Computed values

H [Pa-3], 3 GPa; SCAN+rVV10; theoretical band gap Eg 8.8 eV; vs experimental value: H2 (P63/mmc) at ambient pressure: band gap 14.5 eV (vacuum-ultraviolet absorption)
LaCu2Al [R-3m]; HSE06; frequency of the lowest Γ-point optical mode (negative values denote imaginary frequencies) 104.6 cm⁻¹